Calculated properties

PBE+D3 run on ordered Hg0.2Zn0.8Se0.8Te0.2 in Imm2 finished: calculated smallest direct gap = 0.352 eV
DFT (LDA) run on TaInK4Cl12 in R-3m (remark: doubtful) finished: hole mass (harmonic mean over directions) = 2.072 m_e
DFT-r2SCAN run on HgTe in F-43m finished: density = 7.660 g/cm³, mean distance to the nearest neighbour = 2.848 Å, lattice constant a = 6.578 Å, mean distance from the Te site to its 4 nearest neighbours = 2.848 Å [experimental value: density 8.12 g/cm³ (zincblende, 300 K), a = 6.461 Å (zinc-blende)]
MACE-MPA-0 (machine-learned potential) run on Pt5PdGe2Si in Amm2 finished: bulk modulus = 197 GPa
SevenNet-l3i5 (machine-learned potential) run on TiHf2N2O in I4/mmm finished: elastic constant C44 = 49.73 GPa, Poisson's ratio (Hill average) = 0.347, longitudinal speed of sound in a polycrystal = 5.636 km/s, transverse speed of sound in a polycrystal = 2.730 km/s, elastic Debye temperature = 409.6 K
MACE-MPA-0 (machine-learned potential) run on Hf3Si3N8 in P-6 finished: formation energy = -1.2 eV per atom
DFT-PBEsol run on PtSnS3Se, nanosheet, +3% uniaxial strain along a shortest lattice vector (remark: doubtful) finished: electron affinity = 5.1 eV
PET-OMat-S (machine-learned potential) run on Zn2AuMg in Fm-3m finished: lowest optical phonon at the zone centre (negative if imaginary) = 99.35 cm⁻¹
SevenNet-l3i5 (machine-learned potential) run on ordered LuGa0.5Al0.5O3 in R3 finished: shear modulus (Hill average) = 69.72 GPa, Young's modulus (Hill average) = 184.9 GPa, elastic constant C11 = 297.4 GPa, elastic constant C12 = 152.9 GPa, elastic constant C13 = 109.6 GPa, elastic constant C33 = 267.6 GPa
DFT-PBEsol run on Tl2SnGeCl6 in Pm (remark: doubtful) finished: hole mass (harmonic mean over directions) = 0.892 m_e
WC run on SnP in I4mm, -1% biaxial strain in the (001) plane finished: calculated band gap = 0.0 eV
PW91 run on α-cesium chloride in Pm-3m, -1% biaxial strain in the (111) plane finished: calculated band gap = 5.1 eV [experimental value: unstrained CsCl (Pm-3m): band gap 8.3 eV]